Calculations on Rb$_{3}$K$_{2}$LiAs$_{2}$ in R$\bar{3}$m (lattice parameters set to Rb$_{3}$K$_{2}$LiSb$_{2}$ values) with TASK (remark: doubtful) yield a hole mass (harmonic mean over directions) of 4.491 m_e.
Calculations on Fe5Pt4 in I4/mmm (spins ferromagnetic) with r²SCAN yield a net moment of 1.9 μB per atom.
Calculations on C$_{14}$H$_{24}$Ge$_{2}$ in C2/m with rVV10 yield a calculated smallest direct gap of 4.417 eV.
Calculations on PdCuSn$_{4}$ in P4/mmm (lattice parameters set to PdAgSn$_{4}$ values) with r²SCAN yield a density of states within about 0.2 eV of the Fermi level of 0.356 states/eV per atom, a shear modulus (Hill average) of 13.78 GPa, a Young's modulus (Hill average) of 38.15 GPa, an elastic constant C11 of 76.01 GPa, an elastic constant C12 of 50.71 GPa and an elastic constant C13 of 41.99 GPa.
With GGA-PBEsol, we obtain for Tl$_{2}$Li$_{2}$SeTe in P4mm a mean electron mass of 0.22 electron masses.
With GGA-PBEsol, we obtain for Cu2HgSnTe4 in I-42m, no. 121 (+1.2% [001] uniaxial strain) a volume of 30 Å³ per atom.
With rev-vdW-DF2, we obtain for BaIn$_{2}$O$_{4}$ in I4/mmm (lattice parameters set to SrIn$_{2}$O$_{4}$ values) a calculated band gap of 1.0 eV. As measured, unstrained BaIn2O4 (monoclinic, P21/c) has a band gap of 2.8 eV (powder, diffuse reflectance).
With vdW-DF-cx, we obtain for Pd2Ni3In2 in C2/m a density of states within about 0.2 eV of the Fermi level of 0.718 states/eV per atom.
With vdW-DF3-opt1, we obtain for Ta$_{2}$Mo$_{2}$S$_{7}$Te in P3m1 a volume of 19 Å³ per atom.
Calculations on PbZnSSe in P6$_{3}$mc with GGA-PBEsol (remark: doubtful) yield a mean electronic relative permittivity of 8.236 and a long-wavelength refractive index (mean over directions) of 2.870.
With r²SCAN+rVV10, we obtain for MoTlOCl$_{4}$ in C2 (+2% [001] uniaxial strain) a volume of 24 Å³ per atom.
Calculations on Cu$_{2}$CdGeS$_{3}$Se in Cm with BLYP yield a hole mass (harmonic mean over directions) of 0.287 m_e.